rhombohedral KAuICl (#160)
functional: optPBE-vdW
remark: doubtful: it relaxed to a cell whose proportions differ from the given one's by over 8%; without LO-TO splitting
maximum zone-center phonon frequency (no LO-TO splitting): 288 cm-1

monoclinic Cd₃ZnSe₃Te (#8)
functional: PBEsol
remark: without LO-TO splitting
maximum zone-center phonon frequency (no LO-TO splitting): 197 cm-1

Rb2Na2HgP2 (R-3m)
functional: PET-MAD-S 1.6+D3(BJ) (machine-learned potential)
remark: without LO-TO splitting
maximum zone-center phonon frequency (no LO-TO splitting): 343 cm-1

tetragonal TiTa₂Mn₃ (#123)
functional: PET-OMat-S (machine-learned potential)
remark: without LO-TO splitting
maximum zone-center phonon frequency (no LO-TO splitting): 315 cm-1

tetragonal CaCo₂SiGa (#107), using the CaCo₂SiSb cell parameters
functional: MACE-MPA-0 (machine-learned potential)
remark: without LO-TO splitting
maximum zone-center phonon frequency (no LO-TO splitting): 310 cm-1

ScRhTe (F-43m), +2.25% biaxial strain in the (001) plane, other dimensions held
functional: r2SCAN
remark: without LO-TO splitting
maximum zone-center phonon frequency (no LO-TO splitting): 214 cm-1

rhombohedral Sr₂ScBiO₆ (#148)
functional: PBEsol
remark: without LO-TO splitting
maximum zone-center phonon frequency (no LO-TO splitting): 695 cm-1

orthorhombic Ga₂S₃ (#44)
functional: PBEsol
remark: without LO-TO splitting
maximum zone-center phonon frequency (no LO-TO splitting): 393 cm-1
measured: Ga2S3 (Cc): highest zone-centre phonon 407 cm⁻¹ (powder, Raman scattering)

hexagonal AuCuAl₂O₄ (#187), at a pressure of 4 GPa
functional: r2SCAN
remark: without LO-TO splitting
maximum zone-center phonon frequency (no LO-TO splitting): 847 cm-1

γ-PbGe₄O₉
functional: MACE-MPA-0 (machine-learned potential)
remark: without LO-TO splitting
maximum zone-center phonon frequency (no LO-TO splitting): 836 cm-1

cubic ZrRh₂Cu (#225)
functional: SevenNet-l3i5 (machine-learned potential)
remark: without LO-TO splitting
maximum zone-center phonon frequency (no LO-TO splitting): 170 cm-1

monoclinic CaLi₂SiSTe₃ (#8)
functional: PBEsol
remark: without LO-TO splitting
maximum zone-center phonon frequency (no LO-TO splitting): 493 cm-1

tetragonal ScMnAsO (#129), +1% biaxial (001) strain at constant perpendicular cell length
functional: HSE06
remark: without LO-TO splitting
maximum zone-center phonon frequency (no LO-TO splitting): 475 cm-1

cubic WGe (#198), uniaxial strain ∥ [111]: -4.5%
functional: r2SCAN
remark: without LO-TO splitting
maximum zone-center phonon frequency (no LO-TO splitting): 320 cm-1

rhombohedral Ge₃Sn (#160)
functional: PBEsol
remark: without LO-TO splitting
maximum zone-center phonon frequency (no LO-TO splitting): 262 cm-1

CoB (P-6m2)
functional: LDA
remark: without LO-TO splitting
maximum zone-center phonon frequency (no LO-TO splitting): 600 cm-1

tetragonal In₂CdF₄ (#139), (001) plane strained biaxially by +2.4%
functional: r2SCAN+rVV10
remark: without LO-TO splitting
maximum zone-center phonon frequency (no LO-TO splitting): 363 cm-1

monoclinic Zr₂N₂O (#12)
functional: SevenNet-l3i5 (machine-learned potential)
remark: without LO-TO splitting
maximum zone-center phonon frequency (no LO-TO splitting): 652 cm-1

hexagonal TiCu₂Ga (#194)
functional: PBEsol
remark: without LO-TO splitting
maximum zone-center phonon frequency (no LO-TO splitting): 265 cm-1

orthorhombic V₂Mn₃Al (#65), uniaxial strain ∥ [100]: -0.8%
functional: PET-OMat-S (machine-learned potential)
remark: without LO-TO splitting
maximum zone-center phonon frequency (no LO-TO splitting): 410 cm-1

Pb3MgSe4 (P4/mmm)
functional: HSE06
remark: without LO-TO splitting
maximum zone-center phonon frequency (no LO-TO splitting): 224 cm-1

alpha-Si₃N₄, shear strain of +2.25% between the [0001] and [11-20] directions
functional: PBEsol
remark: without LO-TO splitting
maximum zone-center phonon frequency (no LO-TO splitting): 1014 cm-1
measured: unstrained Si3N4 (P31c): highest zone-centre phonon 1034 cm⁻¹ (powder, Raman spectroscopy at room temperature)

cubic HfTaNbCu (#216)
functional: PBEsol
remark: without LO-TO splitting
maximum zone-center phonon frequency (no LO-TO splitting): 211 cm-1

trigonal In₃Al₃P₂Sb₄ (#156), at a pressure of 3 GPa
functional: PBEsol
remark: without LO-TO splitting
maximum zone-center phonon frequency (no LO-TO splitting): 434 cm-1

trigonal Co₂AgAl (#156)
functional: r2SCAN
remark: without LO-TO splitting
maximum zone-center phonon frequency (no LO-TO splitting): 327 cm-1

tetragonal Ga₂SbP (#122)
functional: r2SCAN
remark: without LO-TO splitting
maximum zone-center phonon frequency (no LO-TO splitting): 355 cm-1

trigonal BaSeWO₆ (#143)
functional: r2SCAN
remark: without LO-TO splitting
maximum zone-center phonon frequency (no LO-TO splitting): 968 cm-1

tetragonal CaIr₂SiGe (#107)
functional: PET-OMAD-S (machine-learned potential)
remark: without LO-TO splitting
maximum zone-center phonon frequency (no LO-TO splitting): 404 cm-1

tetragonal NbWRu₆Si₄ (#139), at a pressure of 6 GPa
functional: HSE06
remark: without LO-TO splitting
maximum zone-center phonon frequency (no LO-TO splitting): 449 cm-1

triclinic SbI₃Br₂Cl₆ (#2), at a pressure of 4.5 GPa
functional: r2SCAN+D3(BJ)
remark: without LO-TO splitting
maximum zone-center phonon frequency (no LO-TO splitting): 383 cm-1

C (Fd-3m), +1.2% uniaxial strain along [111]
functional: r2SCAN+D4
remark: without LO-TO splitting
maximum zone-center phonon frequency (no LO-TO splitting): 1327 cm-1
measured: unstrained C (diamond, Fd-3m): highest zone-centre phonon 1332 cm⁻¹ (single crystal, T2g, Raman)

alpha-B, uniaxial strain ∥ [11-20]: +1.5%
functional: r2SCAN
remark: without LO-TO splitting
maximum zone-center phonon frequency (no LO-TO splitting): 1184 cm-1